Computed values

DFT (PBE) gives a nanosheet of germanium(II) sulfide (biaxial in-plane strain ε = +3%) a lowest q = 0 optical phonon frequency ν_opt (minus sign if imaginary) of 90.68 cm⁻¹. DFT (PBE) predicts that GeSi3C (R3m) has a V/N of 17.0 Å^3/atom. rVV10+U gives KLaZr2O6 (Amm2) a V/N of 14.5 Å^3/atom. PET-OMat-S (machine-learned potential) gives intermetallic FeCoPdNi (Pmmm) a V/N of 12.3 Å^3/atom. PBE+D3 predicts that wurtzite zinc telluride has a calculated energy band gap of 1.19 eV. Experiment gives ZnTe (P63mc) a band gap of 2.3 eV (nanostructure, micro-photoluminescence of single nanowires at room temperature). DFT-LDA predicts that calcium nitride chloride (P-3m1) has a calculated smallest direct gap of 2.200 eV. r2SCAN+D3(BJ) predicts that Al2NAs (Pmn2_1) has an electronic DOS in a window of about ±0.2 eV centered on the Fermi energy of 0.068 states/eV per atom. SevenNet-0 (machine-learned potential) gives SnSi5C4Ge2 (P3m1) a compression modulus of 118 GPa. DFT (PBEsol) predicts that ordered LiTa0.5Nb0.5O3 (R-3) (ε_biax = +1% in the (0001) plane) has a hole effective mass m_h* harmonically averaged over directions of 1.826 mₑ, a strain energy of 1.361 meV atom⁻¹ and an average of the two in-plane principal stresses (tension taken as positive) of 2.406 GPa. DFT (r2SCAN) predicts that spinel trinickel tetrasulfide has an electronic DOS in a window of about ±0.4 eV centered on the Fermi energy of 0.587 states/eV per atom. revPBE predicts that lead cadmium sulfide (PbCdS2) (Cm) has an electronic DOS in a window of about ±0.2 eV centered on the Fermi energy of 0.046 states/eV per atom. GFN1-xTB (tight binding) predicts that palladium has a V/N of 15.8 Å^3/atom. Measurements on Pd (Fm-3m) find a volume of 14.71 Å³/atom (diffraction).